Computed values

compound  symmetry  system  theory  remark  result  experimental value
tetra-auricupride (CuAu)  -  uniaxially strained by -1% along [110]  DFT-PBEsol  without LO-TO splitting  highest zone-center phonon frequency 205 cm⁻¹  -
LaAgGa2Al intermetallic  I-4m2, tetragonal  -  DFT-PBEsol  -  computed band gap 0.00 eV  -
zinc tantalate  P42/mnm, tetragonal  uniaxially strained by +3% along [001]  DFT (r2SCAN)  -  static dielectric constant 45.3  unstrained ZnTa2O6 (Pbcn): static permittivity = 37.6 (ceramic, microwave frequency)
W3Rh2Pt  P3m1  -  hybrid DFT (HSE06)  -  formation energy 0.03 eV per atom  -
Sc3Hf2AlRh6 intermetallic  Immm, orthorhombic  biaxially strained by -3.6% in the (010) plane  DFT-PBEsol  -  volume 15.8 Å³ per atom  -
ScSbSe  I4/mmm  -  hybrid DFT (HSE06)  -  formation energy -1.16 eV per atom  -
IrAgCu3 intermetallic  Cm, monoclinic  biaxially strained by +2.4% in the (001) plane  DFT (r2SCAN)  -  density of states within about 0.2 eV of the Fermi level 0.548 states/eV per atom; energy relative to the unstrained cell 16.15 meV/atom; mean in-plane stress, positive in tension 7.488 GPa  -
barium lanthanum copper oxide BaLaCuO4  I4mm, tetragonal  biaxially strained by +3% in the (001) plane  MACE-MPA-0 (machine-learned potential)  -  lowest optical phonon at the zone centre (negative if imaginary) 66.73 cm⁻¹  -
η-Sn4Au  Ccce, orthorhombic  biaxially strained by +1.6% in the (010) plane  DFT-PBEsol  -  lowest optical phonon at the zone centre (negative if imaginary) 28.47 cm⁻¹  -
TiRuNiAl intermetallic  P4mm, tetragonal  -  DFT (r2SCAN)  -  formation energy -0.72 eV per atom  -
V5Pd intermetallic  Cmmm, orthorhombic  P = 4.5 GPa  rev-vdW-DF2  -  volume 13.1 Å³ per atom  -
ZrInZn2  P4/mmm  -  hybrid DFT (HSE06)  -  volume 18.4 Å³ per atom  -
strontium tin nitride SrSn2N2  R-3m, rhombohedral  -  rev-vdW-DF2  -  computed smallest direct gap 0.662 eV  -
lithium yttrium platinum silicide LiYPtSi  F-43m, cubic  -  r2SCAN50  -  volume 16.2 Å³ per atom  -
Co3PtN  Pm-3m  +2% biaxial strain in the (001) plane, other dimensions held  DFT (r2SCAN)  -  density of states within about 0.2 eV of the Fermi level 0.751 states/eV per atom; spin polarisation near the Fermi level -78.32 %; largest spin moment on one atom 1.817 μB; energy relative to the unstrained cell 13.45 meV/atom; mean in-plane stress, positive in tension 9.305 GPa  -
Mg3Cu6Al2Ga intermetallic  C2/m, monoclinic  -  DFT-PBEsol  -  volume 13.8 Å³ per atom  -
RbKAuAs  P21/m  -  DD-PBE0  -  computed smallest direct gap 1.760 eV  -
NbNi4 intermetallic  I4/m, tetragonal  -  MACE-MPA-0 (machine-learned potential)  -  formation energy -0.22 eV per atom  -
GeSi2  P3m1  +1.2% uniaxial strain along [0001]  PET-OMat-S (machine-learned potential)  -  volume 21.6 Å³ per atom  -
chalcopyrite ZnSnN2  I-42d  -  hybrid DFT (HSE06)  -  lowest optical phonon at the zone centre (negative if imaginary) 147.1 cm⁻¹  -
TiHf2SiC4  P3m1, trigonal  -  vdW-DF-cx  -  formation energy -0.19 eV per atom  -
Ti2CoAl3 intermetallic  R-3m, rhombohedral  P = 2 GPa  hybrid DFT (HSE06)  -  lowest optical phonon at the zone centre (negative if imaginary) 116.8 cm⁻¹  -
sodium lithium telluride NaLiTe  P4/nmm, tetragonal  -  DFT-PBEsol  doubtful  mean electron effective mass 0.20 electron masses  -
Ru2CuZn intermetallic  P4mm, tetragonal  -  r2SCAN+rVV10  -  elastic Debye temperature 455.3 K  -
indium scandium oxide InScO3  Imma, orthorhombic  -  DFT-PBEsol  -  hole mass (harmonic mean over directions) 0.995 m_e; shear modulus (Hill average) 75.85 GPa; Young's modulus (Hill average) 197.3 GPa; Poisson's ratio (Hill average) 0.300; longitudinal speed of sound in a polycrystal 6.830 km/s  -
4H-zinc(II) sulfide  -  -  PET-OMat-S (machine-learned potential)  -  mean lattice thermal conductivity at 300 K 26.36 W/(m K); lattice thermal conductivity across the c axis at 300 K 27.36 W/(m K); lattice thermal conductivity along the c axis at 300 K 24.38 W/(m K); mean lattice thermal conductivity at 300 K with a single isotope of each element 28.48 W/(m K)  ZnS (F-43m): thermal conductivity = 27 W/(m K) (m-ZnS grade); ZnS (cubic, F-43m): thermal conductivity = 26.6 W/(m K) (single crystal, 298 K); ZnS (wurtzite, P63mc): thermal conductivity = 27 W/(m K) (in the basal plane)
LaInO3  P63/mmc  -  r2SCAN+rVV10  -  volume 15.6 Å³ per atom  LaInO3 (Pnma): volume = 13.97 Å³/atom (295 K, diffraction)
Cu2TlKBrCl3  P1, triclinic  -  DFT-PBEsol  -  mean electron effective mass 3.04 electron masses  -
RbSi  P3m1  -  r2SCAN+D3(BJ)  doubtful  mean Fermi velocity 3.245 10⁵ m/s  -
Mg2Ge  P-62m  -  revTPSS  doubtful: it includes the strain energy of another functional's geometry  energy relative to the Fm-3m structure 26.59 meV/atom  -
ordered In0.25Al0.75P0.5Sb0.5  Cm, monoclinic  biaxially strained by +2% in the (001) plane  hybrid DFT (HSE06)  -  longest distance from Al to its first shell of neighbours 2.693 Å; strain normal to the (001) plane -1.584 %  -
TiPH  F-43m, cubic  -  hybrid DFT (HSE06)  -  computed band gap 0.00 eV  -